First-principles data

Compound & Space group & Case & Theory & Remark & Result & experiment \\
\hline
Li2PdIn & F-43m, No. 216 & - & optB88-vdW & - & electronic density of states at the Fermi level N(EF) 0.379 states/eV per atom; average vF 8.693 10⁵ m/s & - \\
NbTa & Cmmm & - & LAK & - & electronic density of states at the Fermi level N(EF) 1.394 states/eV per atom; average vF 5.317 10⁵ m/s & - \\
ZrC & P63/mmc, No. 194 & at 15 GPa & r2SCAN & - & electronic density of states at the Fermi level N(EF) 0.139 states/eV per atom & - \\
ordered Sn0.5Ge0.5Te & Pmn21, No. 31 & at 4 GPa & rev-vdW-DF2 & - & electronic density of states at the Fermi level N(EF) 0.075 states/eV per atom & - \\
MnTe & Fm-3m, No. 225 & +1.5% biaxial strain in the (111) plane & RPBE & not the ground state & electronic density of states at the Fermi level N(EF) 0.479 states/eV per atom; average vF 4.955 10⁵ m/s; spin polarization near EF 13.06 %; maximum local spin moment 4.441 Bohr magnetons; strain energy per atom 2.504 meV atom⁻¹; mean in-plane stress (negative in compression) 1.123 GPa & unstrained MnTe (hexagonal NiAs type, P63/mmc): ordered moment = 4.8 μB (for Mn, neutron diffraction) \\
gamma-TiCu & P4/nmm & - & PBEsol & - & electronic density of states at the Fermi level N(EF) 0.619 states/eV per atom; average vF 3.908 10⁵ m/s & - \\
ZnSiPAs & R3m & -3% biaxial strain in the (0001) plane & r2SCAN & - & electronic density of states at the Fermi level N(EF) 0.296 states/eV per atom; average vF 4.574 10⁵ m/s & - \\
TiS2 & P42/nmc & at 4 GPa & LDA & - & electronic density of states at the Fermi level N(EF) 0.049 states/eV per atom & - \\
NbSnC2 & P-4m2, No. 115 & - & WC & - & electronic density of states at the Fermi level N(EF) 0.525 states/eV per atom; average vF 4.214 10⁵ m/s & - \\
C15 ZrZn2 & Fd-3m, No. 227 & - & LDA & - & electronic density of states at the Fermi level N(EF) 1.589 states/eV per atom & - \\
Ir2TlPb2 & P-3m1, No. 164 & - & PBE & - & electronic density of states at the Fermi level N(EF) 0.336 states/eV per atom & - \\
PtZnSn2 & P-3m1 & - & r2SCAN & - & electronic density of states at the Fermi level N(EF) 0.340 states/eV per atom; average vF 10.28 10⁵ m/s & - \\
Ga2SbBi & R3m, No. 160 & on the lattice of Al2SbBi & r²SCAN+SOC & - & electronic density of states at the Fermi level N(EF) 0.035 states/eV per atom & - \\
TiSSe & P-3m1, No. 164 & - & GFN1-xTB (tight binding) & doubtful: it relaxed to a cell whose proportions differ from the given one's by over 8% & electronic density of states at the Fermi level N(EF) 0.477 states/eV per atom & - \\
FeNbSe4 & Cm & +1% biaxial strain in the (100) plane & PBE+rVV10L & - & electronic density of states at the Fermi level N(EF) 0.323 states/eV per atom & - \\
MnCoSb4 & P2/m, No. 10 & - & PBEsol & - & electronic density of states at the Fermi level N(EF) 0.436 states/eV per atom; spin polarization near EF -33.66 %; maximum local spin moment 2.091 Bohr magnetons & - \\